First-principles data

Within DFT (PBE), CeRuPO (P4/nmm) (at 5 GPa) is found to have a magnetic moment per atom of 0.25 Bohr magnetons per atom. Experiment gives CeRuPO (tetragonal ZrCuSiAs type, P4/nmm) at ambient pressure a saturation moment per atom of 0.3 μB (single crystal, in a saturating field, in the basal plane, magnetization).
Within DFT (r2SCAN), CaMnO3 (calcium manganite) (R-3) is found to have a magnetic moment per atom of 0.00 Bohr magnetons per atom.
ordered Ba0.5Sr0.5RuO3 (P4/mmm) was studied in DFT (PBEsol), where its magnetic moment per atom equals 0.34 Bohr magnetons per atom.
Within DFT (PBE), BaMnSb2 (I4/mmm) (-1.5% uniaxial strain parallel to [110]) is found to have a magnetic moment per atom of 0.00 Bohr magnetons per atom.
Heusler MnNi2Si was studied in PW91, where its magnetic moment per atom equals 0.98 Bohr magnetons per atom.
Within DFT (PBEsol), Co3Au3Sn2 (Amm2) is found to have a magnetic moment per atom of 0.52 Bohr magnetons per atom.
Within DFT (PBE), a freestanding sheet of MnGaAlSe4 is found to have a magnetic moment per atom of 0.64 Bohr magnetons per atom.
Within DFT (PBEsol), Na4RuIrO6 (C2) (at 6 GPa) is found to have a magnetic moment per atom of 0.25 Bohr magnetons per atom.